DFT results

* Ba<sub>3</sub>GeS<sub>5</sub> (#62), structure relaxed with r2SCAN+rVV10: HSE06 calculated band gap 3.2 eV [experiment: band gap 3.0 eV (orthorhombic, single crystal)]
* trippkeite (copper(II) metaarsenite): rVV10 stiffness matrix element C33 130 GPa, stiffness matrix element C44 4.7 GPa, stiffness matrix element C66 25.8 GPa
* YAB (YAl3(BO3)4) (R32): PBEsol calculated band gap 5.4 eV [experiment: optical gap 7.5 eV (ultraviolet transmission cutoff)]
* CsErZnTe<sub>3</sub> (#63), structure relaxed with r2SCAN+rVV10: CAM-B3LYP (remark: 4f levels left out) calculated band gap 4.6 eV [experiment: band gap 2.12 eV (orthorhombic, approximate)]
* Sm<sub>2</sub>Ti<sub>2</sub>O<sub>5</sub>S<sub>2</sub> (#139): BLYP volume per atom 16 Å^3/atom [experiment: volume 15.22 Å³/atom (diffraction)]
* spinel CdCr2O4 (Fd-3m): RPBE spin contribution to the Cr magnetic moment 2.43 Bohr magnetons
* MgBr<sub>2</sub> (magnesium dibromide) (#164): vdW-DF-cx calculated band gap 4.3 eV [experiment: band gap 8.2 eV]
* KY(TeO3)2 (Pnma), on the r2SCAN structure: r²SCAN with its own U and V calculated band gap 3.5 eV
* calcite CaCO3 (R-3c): vdW-DF2 bulk modulus B 77 GPa [experiment: bulk modulus 74 GPa (calcite)]
* green phase BaDy<sub>2</sub>CuO<sub>5</sub>: revPBE formation energy -2.5 eV per atom
* CsBi<sub>3</sub>Se<sub>5</sub> (#62): PBE+D3 volume per atom 32 Å^3/atom [experiment: volume 32.86 Å³/atom (293 K, diffraction)]
* CsGeB<sub>3</sub>O<sub>7</sub> (#33): PBEsol volume per atom 14 Å^3/atom [experiment: volume 13.69 Å³/atom (293 K, diffraction)]